First-principles data

compound  space group  system  experimental value  method  remark  result
SiO2  P6222  -0.8% biaxial strain in the (10-10) plane  unstrained SiO2 (α-quartz (high-temperature form), P6222): density 2.52 g/cm³; unstrained SiO2 (β-quartz, P6222): a = 5.01, c = 5.446 Å  PBE  -  cell length c 5.543 Å; volumetric mass density 2.390 g/cc; average nearest-neighbor distance 1.620 Å; minimum distance from Si to its nearest neighbors 1.618 Å; first-shell Si bond distance (max.) 1.621 Å; lattice strain perpendicular to the (101̄0) planes 0.800 %
ordered AlSe₀.₅S₀.₅  R3m  -  -  PBE+D3(BJ)  doubtful  cell length c 24.00 Å
WP  I41md  +1% uniaxial strain along [100]  unstrained WP (Pnma): density 12.365 g/cm³ (X-ray)  PBEsol  -  cell length c 11.07 Å; volumetric mass density 12.43 g/cc; average nearest-neighbor distance 2.452 Å; minimum distance from W to its nearest neighbors 2.451 Å; first-shell W bond distance (max.) 2.462 Å; average transverse strain -0.339 %
Tl3Mg  P63/mmc  +3% uniaxial strain along [11-20]  -  LDA  -  cell length c 5.343 Å; volumetric mass density 10.49 g/cc; average nearest-neighbor distance 3.243 Å; minimum distance from Mg to its nearest neighbors 3.242 Å; first-shell Mg bond distance (max.) 3.401 Å; average transverse strain -1.394 %
CoNiGeSi  P4mm  +1.5% biaxial strain in the (100) plane  -  PBEsol  -  cell length c 4.850 Å; volumetric mass density 7.587 g/cc; average nearest-neighbor distance 2.369 Å; minimum distance from Co to its nearest neighbors 2.361 Å; first-shell Co bond distance (max.) 2.714 Å; lattice strain perpendicular to the (100) planes -2.494 %
Bi₃Se₄  R3̄m  -0.8% uniaxial strain parallel to [11̄00]  unstrained Bi3Se4 (R-3m): a = 4.29, c = 41.1 Å  PBE+D3(BJ)  -  cell length c 36.70 Å; volumetric mass density 7.894 g/cc; average nearest-neighbor distance 2.905 Å; minimum distance from Se to its nearest neighbors 2.856 Å; first-shell Se bond distance (max.) 3.153 Å; average transverse strain 0.449 %
TiC  P6₃/mmc  (101̄0)-plane biaxial strain: +2%  unstrained TiC (fcc, Fm-3m): density 4.93 g/cm³  PBEsol  -  cell length c 4.336 Å; volumetric mass density 4.145 g/cc; average nearest-neighbor distance 2.060 Å; minimum distance from C to its nearest neighbors 2.060 Å; first-shell C bond distance (max.) 2.168 Å; lattice strain perpendicular to the (101̄0) planes -2.449 %
MgZn₂O₃  P3m1  (101̄0)-plane biaxial strain: -3%  -  PBEsol  -  cell length c 15.05 Å; volumetric mass density 4.872 g/cc; average nearest-neighbor distance 1.956 Å; minimum distance from O to its nearest neighbors 1.945 Å; first-shell O bond distance (max.) 1.982 Å; lattice strain perpendicular to the (101̄0) planes 3.357 %
KSn4P3O12  R3c  +2.4% biaxial strain in the (0001) plane  unstrained KSn4P3O12 (R3c): density 3.999 g/cm³ (X-ray density, X-ray diffraction); unstrained KSn4P3O12 (R3c): a = 9.734, c = 24.475 Å (293 K, diffraction)  PBE  doubtful: the cells may differ in a second way, such as a distortion that only some of them made, so their differences needn't come from the stated change  cell length c 24.80 Å; volumetric mass density 3.468 g/cc; average nearest-neighbor distance 1.743 Å; minimum distance from O to its nearest neighbors 1.556 Å; first-shell O bond distance (max.) 1.558 Å; lattice strain perpendicular to the (0001) planes -1.601 %
MnCo₇  P4/mmm  +1.5% uniaxial strain parallel to [100]  -  PBEsol  -  cell length c 6.874 Å; volumetric mass density 9.375 g/cc; average nearest-neighbor distance 2.428 Å; minimum distance from Mn to its nearest neighbors 2.434 Å; first-shell Mn bond distance (max.) 2.459 Å; average transverse strain -0.473 %
ScTlS₂  P6₃/mmc  (101̄0)-plane biaxial strain: +2%  unstrained ScTlS2 (P63/mmc): a = 3.761, c = 14.942 Å (powder)  r2SCAN  -  cell length c 15.26 Å; volumetric mass density 5.456 g/cc; average nearest-neighbor distance 2.753 Å; minimum distance from Tl to its nearest neighbors 3.228 Å; first-shell Tl bond distance (max.) 3.253 Å; lattice strain perpendicular to the (101̄0) planes -1.219 %
InBPAs  P3m1  +1.6% biaxial strain in the (10-10) plane  -  PBEsol  -  cell length c 6.495 Å; volumetric mass density 4.935 g/cc; average nearest-neighbor distance 2.155 Å; minimum distance from In to its nearest neighbors 2.465 Å; first-shell In bond distance (max.) 2.649 Å; lattice strain perpendicular to the (101̄0) planes -1.060 %